Compound, Space group, System, lab value, Theory, Remark, Result
NiAs-type PtSn, -, -, -, PBE, -, D(E) averaged from about 0.2 eV below to about 0.2 eV above EF 0.392 states/eV per atom; mean Fermi speed 9.238 10⁵ m/s
AuAg2Bi2, Cmce, at 2 GPa, -, PBEsol, -, D(E) averaged from about 0.2 eV below to about 0.2 eV above EF 0.407 states/eV per atom
AuCuSn2, P-3m1, "under biaxial strain of +1.6% in the (0001) plane, other dimensions fixed", -, PBE, -, D(E) averaged from about 0.2 eV below to about 0.2 eV above EF 0.351 states/eV per atom; mean Fermi speed 10.85 10⁵ m/s; total energy per atom referenced to zero strain 5.206 meV per atom; mean in-plane stress (negative in compression) 2.448 GPa
Zn2Mn2SeTe3, P3m1, fixed Cd2Mn2SeTe3 cell, -, WC, -, D(E) averaged from about 0.2 eV below to about 0.2 eV above EF 0.226 states/eV per atom; spin polarization P close to the Fermi level 8.73 %; largest atomic spin magnetic moment 4.575 Bohr magnetons
FeNiGe2, Pmc2_1, biaxially strained by -2.25% in the (001) plane, -, PBEsol, -, D(E) averaged from about 0.2 eV below to about 0.2 eV above EF 0.735 states/eV per atom; spin polarization P close to the Fermi level -54.26 %; largest atomic spin magnetic moment 1.374 Bohr magnetons
Hf5O4N, R-3m, -, -, r2SCAN, -, D(E) averaged from about 0.2 eV below to about 0.2 eV above EF 0.337 states/eV per atom
CoPdGe2, Pmn2_1, "[100] axis strained by +3%, remaining dimensions unchanged", -, PBEsol, -, D(E) averaged from about 0.2 eV below to about 0.2 eV above EF 0.371 states/eV per atom; total energy per atom referenced to zero strain 6.642 meV per atom; stress along the uniaxial loading direction (positive for tension) 4.945 GPa
IrCu, P-6m2, "-2.25% uniaxial strain along [1-100], other dimensions held", -, PBEsol, -, D(E) averaged from about 0.2 eV below to about 0.2 eV above EF 1.134 states/eV per atom; mean Fermi speed 3.154 10⁵ m/s; total energy per atom referenced to zero strain 10.30 meV per atom; stress along the uniaxial loading direction (positive for tension) -11.59 GPa
GeSnCSe, R3m, at 2 GPa, -, PBEsol, -, D(E) averaged from about 0.2 eV below to about 0.2 eV above EF 0.372 states/eV per atom; mean Fermi speed 7.683 10⁵ m/s
Co3Pt2Pd, P4/mmm, uniaxial strain ∥ [110]: +0.8%, -, PBEsol, -, D(E) averaged from about 0.2 eV below to about 0.2 eV above EF 1.153 states/eV per atom; spin polarization P close to the Fermi level -68.65 %; largest atomic spin magnetic moment 1.851 Bohr magnetons; stress along the uniaxial loading direction (positive for tension) 1.696 GPa
MgLu2Ta, Fm-3m, -, -, r2SCAN+rVV10, -, D(E) averaged from about 0.2 eV below to about 0.2 eV above EF 2.260 states/eV per atom; mean Fermi speed 1.854 10⁵ m/s
ZrMoNiSi2, I-4m2, -, -, revPBE, -, D(E) averaged from about 0.2 eV below to about 0.2 eV above EF 0.745 states/eV per atom
Na2HgCl3, P-3m1, -, -, WC, -, D(E) averaged from about 0.2 eV below to about 0.2 eV above EF 0.667 states/eV per atom
IrGe, Pnma, biaxially strained by -1% in the (001) plane, -, WC, -, D(E) averaged from about 0.2 eV below to about 0.2 eV above EF 0.536 states/eV per atom
MgCrO3, Pm-3m, fixed MgVO3 cell, -, r2SCAN, -, D(E) averaged from about 0.2 eV below to about 0.2 eV above EF 0.757 states/eV per atom; spin polarization P close to the Fermi level 100 %; largest atomic spin magnetic moment 1.967 Bohr magnetons
Sc2FeAlO6, Fm-3m, -, -, TPSS, -, D(E) averaged from about 0.2 eV below to about 0.2 eV above EF 0.343 states/eV per atom; spin polarization P close to the Fermi level -98.59 %; largest atomic spin magnetic moment 0.925 Bohr magnetons
TaSiC2, P6_3mc, -, -, PBE, -, D(E) averaged from about 0.2 eV below to about 0.2 eV above EF 0.368 states/eV per atom
NbVO4, Cmmm, -, -, PBE, -, D(E) averaged from about 0.2 eV below to about 0.2 eV above EF 0.558 states/eV per atom; spin polarization P close to the Fermi level 84.36 %; largest atomic spin magnetic moment 1.598 Bohr magnetons
IrAs, P63/mmc, on the lattice of CoAs, -, LDA, -, D(E) averaged from about 0.2 eV below to about 0.2 eV above EF 0.406 states/eV per atom; mean Fermi speed 8.316 10⁵ m/s
Ba2RuNbO6, P4/mmm, -, -, LDA, -, D(E) averaged from about 0.2 eV below to about 0.2 eV above EF 0.418 states/eV per atom; spin polarization P close to the Fermi level -4.61 %; largest atomic spin magnetic moment 0.361 Bohr magnetons
Ni2AuCuSn4, P2/m, -, -, r2SCAN, -, D(E) averaged from about 0.2 eV below to about 0.2 eV above EF 0.419 states/eV per atom
L11 NiCu, -, -, -, PBE, doubtful, D(E) averaged from about 0.2 eV below to about 0.2 eV above EF 0.804 states/eV per atom
Zr2Mo3C3Sn2, P3m1, on the lattice of Ge2Mo3C3Sn2, -, vdW-DF-cx, -, D(E) averaged from about 0.2 eV below to about 0.2 eV above EF 0.651 states/eV per atom
ZnIn2O4, -, free-standing 2D crystal, -, PBE+D3, -, D(E) averaged from about 0.2 eV below to about 0.2 eV above EF 0.182 states/eV per atom
Mo2IrCo, P3m1, -, -, PBEsol, -, D(E) averaged from about 0.2 eV below to about 0.2 eV above EF 0.964 states/eV per atom; mean Fermi speed 3.519 10⁵ m/s; spin polarization P close to the Fermi level -19.52 %; largest atomic spin magnetic moment 0.715 Bohr magnetons
Ti2CuAl, Cmmm, +2.4% uniaxial strain along [100], -, rev-vdW-DF2, -, D(E) averaged from about 0.2 eV below to about 0.2 eV above EF 1.110 states/eV per atom; mean Fermi speed 2.808 10⁵ m/s
Fe2ZrSi2, I4/mmm, biaxially strained by +2.4% in the (001) plane, -, PBEsol, -, D(E) averaged from about 0.2 eV below to about 0.2 eV above EF 0.623 states/eV per atom; total energy per atom referenced to zero strain 11.65 meV per atom; mean in-plane stress (negative in compression) 6.126 GPa
CuSn4As3, P-6m2, -, -, PBEsol, -, D(E) averaged from about 0.2 eV below to about 0.2 eV above EF 0.478 states/eV per atom
ordered Al0.75In0.25Sb, Pm-3m, -, -, PBE, -, D(E) averaged from about 0.2 eV below to about 0.2 eV above EF 0.572 states/eV per atom
tetragonal WSi2, I4/mmm, -1.2% uniaxial strain along [110], -, LAK, -, D(E) averaged from about 0.2 eV below to about 0.2 eV above EF 0.065 states/eV per atom
Fe4Ni, Fmmm, -, -, r2SCAN, -, D(E) averaged from about 0.2 eV below to about 0.2 eV above EF 0.705 states/eV per atom; spin polarization P close to the Fermi level -63.59 %; largest atomic spin magnetic moment 2.713 Bohr magnetons
Rh, Fm-3m, -, "shear modulus 153 GPa, Young's modulus 378.93 GPa (A1), C11 412.6 GPa (single crystal, 300 K), C12 193.5 GPa (single crystal, 300 K)", PBE, -, D(E) averaged from about 0.2 eV below to about 0.2 eV above EF 1.381 states/eV per atom; mean Fermi speed 5.861 10⁵ m/s; Voigt–Reuss–Hill shear modulus 155.4 GPa; isotropic Young's modulus in the Voigt–Reuss–Hill (VRH) scheme 388.4 GPa; c11 415.4 GPa; c12 180.1 GPa